Crystal  Symmetry  System  Theory  Remark  Mean atomic volume [Å3/atom]  experiment
ZnAl2O4 spinel  Fd-3m  -3% biaxial strain in the (110) plane  PET-MAD-S 1.6 (machine-learned potential)  -  9.0  unstrained ZnAl2O4 (Fd-3m): volume = 9.44 Å³/atom (diffraction)
Ta2W3Ti2  R-3m  -  r²SCAN+SOC  -  16.5  -
monoclinic Al₃InAs₃P  Pm  -  HSE06  -  23.5  -
PtGaSi  F-43m  -  vdW-DF-cx  -  16.9  -
NiCo2Ge2  P3m1  -  OFR2  -  12.5  -
Ce2PdZnO6  R-3  -  r²SCAN  -  12.6  -
tetragonal HfPt₂ intermetallic  I4/mmm  -  PET-MAD-S 1.6 (machine-learned potential)  -  17.2  -
LaScO3  P-6m2  -  HSE06  -  18.5  LaScO3 (Pnma): volume = 13.31 Å³/atom (diffraction)
tetragonal V₂MoSi₂ (vanadium molybdenum silicide)  P4/mbm  -  rMS-RPBEl  -  13.5  -
rhombohedral FeRh₂In intermetallic  R3̄m  -  r²SCAN  not the ground state  14.9  -
L10 AlTi  -  [001] axis strained uniaxially by -1%  LDA  -  15.3  -
hexagonal Ti₆PtAs₂ (titanium platinum arsenide)  P6̄2m  -  LDA  -  15.5  -
monoclinic Ba₂Zn₃ intermetallic  C2/m  -  optPBE-vdW  -  30.4  -
tetragonal Be₂CuAlTe₄ (beryllium copper aluminum telluride)  I4̄2m  at p = 1.5 GPa  PET-OMat-S (machine-learned potential)  -  24.7  -
hexagonal VNiSi (vanadium nickel silicide)  P6₃/mmc  -  LDA  -  11.4  -
Sc3InN4  Pm-3m  at 1.5 GPa  LDA  -  11.2  -
orthorhombic AlB₃As₂P₂  Fmm2  -  HISS  -  14.5  -
monoclinic PdNb₂Te₆ (palladium niobium telluride)  C2/m  -  optB88-vdW  -  28.8  -
monoclinic NbSnS₄ (niobium tin sulfide)  C2/m  -  vdW-DF  -  24.3  -
hexagonal Y₃CuPd₂In₃ intermetallic  P6̄  -  TM  -  21.1  -
monoclinic In₂Ag₂SeS₃  C2  -  LDA  -  24.1  -
CoGe2  Cmce  +3% biaxial strain in the (100) plane  GGA-PBEsol  -  14.5  -
Pb2MgSSe2  Imm2  +1.5% uniaxial strain along [100]  GGA-PBEsol  -  25.0  -
tetragonal NbPtAl₂ intermetallic  P4/mmm  [001] axis strained uniaxially by -0.75%  WC  -  15.4  -